formula & symmetry & case & observed & theory & remark & highest phonon wavenumber at q = 0 (without LO–TO splitting) [1/cm] \\
\hline
Ge & - & - & highest zone-centre phonon = 301 cm⁻¹ (Raman spectroscopy) & PBEsol & without LO-TO splitting & 285 \\
2H-Ag & - & uniaxial [0001] strain of +1%, laterally clamped & - & PET-OMAD-S (machine-learned potential) & without LO-TO splitting & 166 \\
Al3GaP2As2 & Pm, no. 6 & - & - & PBEsol & without LO-TO splitting & 420 \\
AlScAs2 & R3m, no. 160 & - & - & PET-OMat-S (machine-learned potential) & without LO-TO splitting & 321 \\
V2ThH2 & P6/mmm, no. 191 & - & - & PET-OMat-S (machine-learned potential) & without LO-TO splitting & 1137 \\
HfCl4 & P2/c & +2% uniaxial strain along [100] & - & PBE+D3(BJ) & without LO-TO splitting & 384 \\
PdTe2 & - & sheet, in-plane εxx = εyy = +1% & - & MACE-MPA-0 (machine-learned potential) & without LO-TO splitting & 205 \\
ordered Si0.5Ge0.5 & Pmma, no. 51 & (010)-plane biaxial strain: +3% & Si0.5Ge0.5 (diamond-type random alloy, Fd-3m): highest zone-centre phonon = 490 cm⁻¹ (film, 300 K, Raman scattering) & r2SCAN & without LO-TO splitting & 445 \\